triclinic ordered HfS₂Br₁.₅Cl₀.₅ (space group P1, triclinic) by HSE06+D3(BJ) -> calculated smallest direct gap 2.607 eV
LiNa2BiCl6 (space group R3) by r2SCAN -> calculated smallest direct gap 4.549 eV
rhombohedral ordered RhBiSe₀.₇₅S₀.₂₅ (space group R3, rhombohedral), uniaxially strained by +1.6% along [11-20], zero transverse strain by HISS+SOC -> calculated smallest direct gap 1.174 eV, energy relative to the unstrained cell 3.296 meV/atom, uniaxial stress, positive in tension 3.206 GPa
tetragonal AlHg₂LiSe₄ (space group I-4, tetragonal) by PBEsol -> calculated smallest direct gap 0.949 eV
monoclinic Sc₂SeTe₂ (space group Cc, monoclinic), +4.5% [010]/[001] shear strain by DSH -> calculated smallest direct gap 1.532 eV
rhombohedral ordered MgGa₁.₅Al₀.₅O₄ (space group R3m, rhombohedral) by HSE06 -> calculated smallest direct gap 4.988 eV
tetragonal Cu₂GaScSe₄ (space group I-42m, tetragonal) by MS2 -> calculated smallest direct gap 1.056 eV
tetragonal ordered In₀.₅Al₀.₅P (space group P-4m2, tetragonal), at 1.5 GPa by HSE06 -> calculated smallest direct gap 2.107 eV; vs measured: In0.5Al0.5P (alloy, F-43m): smallest direct gap = 2.69 eV (film, 5 K)
monoclinic Cl₂HgO₂Sr₂ (space group C2/m, monoclinic) by evGW@r²SCAN -> calculated smallest direct gap 6.842 eV
tetragonal Ag₂GeHgTe₄ (space group I-4, tetragonal), +1.5% biaxial (001) strain at constant perpendicular cell length by B1WC (remark: doubtful: the gap is so narrow that the bands may be crossed or inverted) -> calculated smallest direct gap 0.133 eV
monoclinic ordered Mg₀.₅Cd₀.₂₅Zn₀.₂₅Se (space group Cm, monoclinic), biaxially strained by +0.8% in the (001) plane by GLLB-SC -> calculated smallest direct gap 2.985 eV
triclinic Cd₅HgS₄Te₂ (space group P1, triclinic) by HSE06 -> calculated smallest direct gap 1.147 eV
orthorhombic ordered KTa₀.₅Nb₀.₅O₃ (space group Imm2, orthorhombic), biaxially strained by +1% in the (010) plane by r²SCAN+rVV10 -> calculated smallest direct gap 2.626 eV
monoclinic LaO₃Y (space group P2₁/m, monoclinic) by PBEsol -> calculated smallest direct gap 2.928 eV
monoclinic ordered GeS₀.₅Se₁.₅ (space group Cm, monoclinic), -3.6% biaxial (001) strain at constant perpendicular cell length by GW (G₀W₀@r²SCAN) -> calculated smallest direct gap 2.590 eV
monoclinic AlAsGa₂N₂ (space group Cm, monoclinic), constrained to the Ga₂AlN₂P lattice by HISS+SOC (remark: doubtful) -> calculated smallest direct gap 0.538 eV
tetragonal ordered ZnS₀.₅Se₀.₅ (space group I-42d, tetragonal), biaxially strained by +1% in the (110) plane by PBEsol -> calculated smallest direct gap 1.538 eV
monoclinic LuS₄Ta (space group C2/c, monoclinic) by rVV10 -> calculated smallest direct gap 0.698 eV
orthorhombic AgK₃O₂Rb₂Te (space group Pmm2, orthorhombic), +3% biaxial (100) strain at constant perpendicular cell length by PBEsol+D3(BJ) -> calculated smallest direct gap 1.370 eV
cubic GaO₆PSr₂ (space group Fm-3m, cubic) by HSE06 -> calculated smallest direct gap 2.894 eV
tetragonal ordered LiIn₀.₅Ga₀.₅Se₂ (space group I-4, tetragonal), at 4.5 GPa by PBEsol+D3(BJ) -> calculated smallest direct gap 2.158 eV
monoclinic AuBO₂ (space group C2/c, monoclinic) by r²SCAN+D3(BJ) -> calculated smallest direct gap 1.910 eV
cubic Cl₆Cs₂GaNa (space group Fm-3m, cubic) by GW (G₀W₀@r²SCAN) -> calculated smallest direct gap 5.815 eV
tetragonal Al₂B₃N₅ (space group I-4m2, tetragonal) by HSE06 -> calculated smallest direct gap 4.656 eV